DFT results

La2Ni4GaSi3 [P-4m2]
functional: DFT (PBEsol)
D(E) averaged from about 0.2 eV below to about 0.2 eV above EF: 0.724 states/eV per atom

Sn2PTeSe3 [C2]
functional: DFT (PBEsol)
D(E) averaged from about 0.4 eV below to about 0.4 eV above EF: 0.340 states/eV per atom

AlBNP [C2/m], external pressure of 15 GPa
functional: r²SCAN+rVV10
directional harmonic mean hole mass ⟨1/mh*⟩⁻¹: 0.513 m0

carbonyl sulfide [R3m]
functional: DD-RSH-CAM
calculated min. direct gap: 8.535 eV

ordered Hf₀.₂Zr₀.₈N [I4/mmm], +2.4% biaxial (001) strain at constant perpendicular cell length
functional: EV93
D(E) averaged from about 0.2 eV below to about 0.2 eV above EF: 0.356 states/eV per atom

CoNiS₃ [R3̄]
functional: DFT (r2SCAN)
crystallographic density Dx: 4.950 g/cm3
average nearest-neighbor distance ⟨dNN⟩: 2.238 Å
unit-cell edge length a: 5.720 Å
lattice parameter c: 15.19 Å
mean distance between the sulfur site and the 4 closest atoms: 2.271 Å

SiS2 [Pa-3]
functional: HSE12s
calculated bandgap: 0.0 eV

Cd₂CoHgTe₄ [Pmm2]
functional: DFT (r2SCAN)
calculated bandgap: 0.8 eV

strontium arsenide [Fdd2]
functional: TASK
remark: doubtful
directional harmonic mean hole mass ⟨1/mh*⟩⁻¹: 1.729 m0

LaAgAuGa2 [P4/nmm]
functional: hybrid DFT (HSE06)
heat of formation: -0.6 eV atom⁻¹

CaSbO3 [C2/m]
functional: DFT (PBEsol)
heat of formation: -2.1 eV atom⁻¹

face-centered cubic rhodium, under biaxial strain of -1% in the (110) plane
functional: OFR2
V/N: 13 Å³/atom
experiment: unstrained Rh (Fm-3m): volume = 13.75 Å³/atom (diffraction)

Ag₃PSe₄ [Pmn2₁], under biaxial strain of +1.6% in the (100) plane
functional: PBEsol0
calculated bandgap: 2.0 eV

BaCaAsH [P6₃mc]
functional: hybrid DFT (HSE06)
remark: doubtful
directional harmonic mean hole mass ⟨1/mh*⟩⁻¹: 1.611 m0

TiRu6Si5 [Cmmm], -1% uniaxial strain along [010]
functional: hybrid DFT (HSE06)
calculated bandgap: 0.0 eV

ordered Ge₀.₆₂₅Si₀.₃₇₅ [P4̄m2]
functional: MACE-MPA-0 (machine-learned potential)
C44: 56.19 GPa
Poisson's ratio (Voigt–Reuss–Hill average): 0.260
Vickers hardness (empirical model): 6.788 GPa
polycrystalline P-wave velocity: 5.747 km/s
shear sound speed (polycrystalline): 3.273 km/s
Debye temperature ΘD from the average sound velocity: 385.8 K

WMo₂Se₂Te₄ [P3m1]
functional: DFT-LDA
calculated bandgap: 0.7 eV

ordered Ge₀.₅Sn₀.₅S₀.₂₅Te₀.₇₅ [P4mm]
functional: DFT (r2SCAN)
heat of formation: -0.1 eV atom⁻¹

PdNi₄Cu₄In₃ [P3m1], external pressure of 6 GPa
functional: DFT (r2SCAN)
ΔV/V: -3.621 %

LiHf₂Cl₆ [P3̄1m]
functional: DFT (PBEsol)
V/N: 21 Å³/atom

MnCo₂Ga₃ [P4/mmm], external pressure of 4 GPa
functional: DFT (PBEsol)
unit-cell edge length a: 2.760 Å
lattice parameter c: 9.159 Å
crystallographic density Dx: 9.091 g/cm3
average nearest-neighbor distance ⟨dNN⟩: 2.460 Å
minimum distance from Ga to its nearest neighbors: 2.439 Å
maximum first-shell bond length around gallium: 2.939 Å

Li2PtH6 [Fm-3m], -1% uniaxial strain along [110]
functional: DD-RSH-CAM
calculated bandgap: 4.5 eV

NiRu₇ [P6̄m2]
functional: WC
D(E) averaged from about 0.2 eV below to about 0.2 eV above EF: 1.123 states/eV per atom

ZrCu₄Cd [F4̄3m]
functional: DFT (r2SCAN)
crystallographic density Dx: 8.867 g/cm3
average nearest-neighbor distance ⟨dNN⟩: 2.615 Å
unit-cell edge length a: 7.000 Å
mean distance between the cadmium site and the 16 closest atoms: 2.934 Å